DFT results

| compound | symmetry | system | functional | remark | result | experimental value |
|---|---|---|---|---|---|---|
| K₃AgO₂ | Ibam | - | DFT-HSE06 | without LO-TO splitting | maximum zone-center phonon frequency (no LO-TO splitting) 433 cm^-1 | - |
| Ti₄WV₃C₄ | R3m | - | DFT-r2SCAN | - | cell volume per atom 12.1 Å^3/atom | - |
| RbPbIrH₆ | P3m1 | - | DFT-PBEsol | - | electron effective mass 0.76 m_e | - |
| ordered Mg₀.₅Zn₀.₅O | P4/nmm | under 3 GPa | rSCAN | - | calculated direct gap E_g,dir 3.922 eV | Mg0.5Zn0.5O (alloy, P63mc): band gap 4.5 eV (film) |